Computed values

[DFT-r2SCAN] HCdOCl [P63mc], (11-20) surface plane, thickness t = 7.3 Å: ionization energy = 7.4 eV
[r2SCAN0] silver cobalt oxide (AgCoO2) [R-3m], (11-20) surface plane, thickness t = 8.5 Å (remark: doubtful: the step to a band edge, which was taken from another method's bands, may not hold here): ionization energy = 6.3 eV
[optB88-vdW] corundum-type In2O3 [R-3c], (0001) surface, 9.8 Å film: ionization energy = 6.7 eV; vs experimental value: In2O3 (Ia-3): ionisation energy = 8.15 eV
[DFT-PBEsol] cadmium indium selenide (CdIn2Se4) [I-42m], (101) surface plane, thickness t = 15.5 Å: ionization energy = 5.7 eV
[WC] Pb5Se4Te [C2/m], (100) surface, 12.6 Å film: ionization energy = 4.6 eV
[PBE+D3] rhombohedral antimony selenide [R-3m], sheet, 2-layer slab: ionization energy = 5.3 eV; vs experimental value: Sb2Se3 (orthorhombic, Pbnm setting, Pnma): ionisation energy = 5.13 eV ((100) face, XPS valence band edge and secondary electron cut-off)
[rev-vdW-DF2] LiSbSe2 [P21/m], (010) surface plane, thickness t = 14.4 Å: ionization energy = 5.2 eV
[DFT-PBE] Ga4P2AsSb [R3m], (11-20) surface, 10.0 Å film: ionization energy = 4.9 eV
[DFT-PBE] AlH3 [R-3c], (11-20) surface, 8.8 Å film: ionization energy = 6.5 eV
[PBE+D3(BJ)] In3GaSe3S [Pm], sheet, 2 layers (remark: doubtful): ionization energy = 5.7 eV
[DFT-r2SCAN] CsCNS [Pnma], (100) surface plane, thickness t = 7.9 Å: ionization energy = 5.7 eV
[DFT-PBEsol] m-hafnium oxide, (010) surface plane, thickness t = 10.3 Å: ionization energy = 3.6 eV
[rev-vdW-DF2] Sn2BiSb3Te8 [Cm], sheet, 2-layer slab: ionization energy = 4.9 eV
[DFT-PBEsol] Cd2HgS2Te [P3m1], (11-20) surface plane, thickness t = 4.3 Å: ionization energy = 5.6 eV
[HSE06@PBE] Li3AgCl3Br [I4mm], (100) surface plane, thickness t = 5.2 Å: ionization energy = 7.5 eV
[DFT-r2SCAN] HfPtS2Se2 [Imm2], (110) surface plane, thickness t = 15.8 Å: ionization energy = 5.8 eV